Computed values

Calculations on orthorhombic HfCoGe in Pnma (+0.5% uniaxial strain along [010]) with r2SCAN yield a largest Hf–ligand distance in the first coordination shell of 3.469 Å and an average transverse strain of -0.171 %.
With SevenNet-0 (machine-learned potential), we obtain for tetragonal Nb2Co2In in P4/mbm (+1.5% uniaxial strain along [100]) a mean atomic volume of 15.5 Å3/atom.
Calculations on monoclinic ordered PtSe1.8Te0.2 in Cm with r2SCAN+D3(BJ) yield a minimum distance from Pt to its nearest neighbors of 2.510 Å and a largest Pt–ligand distance in the first coordination shell of 2.650 Å.
Calculations on C3H9ClSi in P21/m (at 0.5 GPa) with r2SCAN+rVV10 yield a mean atomic volume of 10.2 Å3/atom. Experimentally, C3H9ClSi (P21/m) at ambient pressure has a volume of 11.72 Å³/atom (157 K, diffraction).
With r2SCAN, we obtain for monoclinic Zn3Sb2 in C2/m (+2.4% biaxial strain in the (010) plane) a strain energy of 7.263 meV atom⁻¹ and an average in-plane stress (tensile positive) of 1.980 GPa.
With PBEsol, we obtain for GaAlAs2 in P-4m2 (+1.8% shear strain between [100] and [001]) (remark: doubtful) a static dielectric constant of 13.4.
With mBEEF, we obtain for orthorhombic Cu2CrSe4 in Ama2 (remark: doubtful: it includes the strain energy of another functional's geometry) an energy relative to the I-42m ordering of 109.3 meV atom⁻¹.
With G0W0+BSE, we obtain for orthorhombic Ca2Ga2O5 in Ima2 a RI at 589 nm (incl. excitons) of 1.877.
With OFR2, we obtain for triclinic AgInSe2 in P1 (remark: doubtful: it includes the strain energy of another functional's geometry) an energy relative to the R3m ordering of -26.65 meV atom⁻¹.
With HSE06+D3(BJ), we obtain for triclinic C14H4S12 in P-1 (-2% biaxial strain in the (001) plane) a theoretical energy band gap of 1.97 eV.
Calculations on rhombohedral In6GaSb7 in R3 with PBEsol yield a min. optical phonon freq. at Γ (imag. as negative) of 43.95 cm⁻¹.
Calculations on tetragonal Rb3OsO4 in I4/mmm with r2SCAN yield a net spin moment of 0.12 Bohr magnetons per atom.
With r2SCAN, we obtain for trigonal MgZn5S4Se2 in P3m1 (at 4 GPa) a CBM effective mass of 0.20 m₀.
Calculations on trigonal TiMoNbO6 in P-31c with MACE-MPA-0 (machine-learned potential) (remark: not the ground state; without LO-TO splitting) yield a highest optical phonon frequency at Γ of 690 cm⁻¹.
With r2SCAN+D3(BJ), we obtain for trigonal Hf2Zr2NbS10 in P3m1 (at 1.5 GPa) a mean atomic volume of 21.0 Å3/atom.
With MACE-MPA-0 (machine-learned potential), we obtain for tetragonal Ir5CuAl4 in P4/mmm (-1% biaxial strain in the (001) plane) a strain energy of 2.943 meV atom⁻¹ and an average in-plane stress (tensile positive) of -3.455 GPa.
Calculations on NaCl-type GaTe with SCAN yield a mean atomic volume of 24.7 Å3/atom. Measurements on GaTe (C2/m) find a volume of 29.94 Å³/atom (diffraction).
With DSH, we obtain for ZnSnCl6 in R-3 (+1.5% biaxial strain in the (0001) plane) a theoretical energy band gap of 4.09 eV.
With r2SCAN, we obtain for orthorhombic SrYKSe3 in Cmcm a directionally averaged hole effective mass (harmonic mean) of 0.659 m₀.
With r2SCAN, we obtain for hexagonal ordered Si0.5Sn0.5 in P63mc a bulk modulus B0 of 64 GPa.
Calculations on monoclinic ordered Rb1.5K0.5BePb in Pm with r2SCAN yield a CBM effective mass of 0.25 m₀.
With LAK, we obtain for monoclinic GaSbO4 in P2/c a median optical transition energy of 10.36 eV.
With optB88-vdW, we obtain for tetragonal CSe2 in P42/mnm a mean atomic volume of 30.1 Å3/atom.
Calculations on AgSn2InTe4 in Imma (Imma order with 46% unlike pairs) with r2SCAN yield a D_calc of 6.829 g/cm^3, a mean NN distance of 3.055 Å, a lattice parameter along the a axis of 8.737 Å, a cell length b of 8.757 Å and a lattice parameter c of 12.34 Å.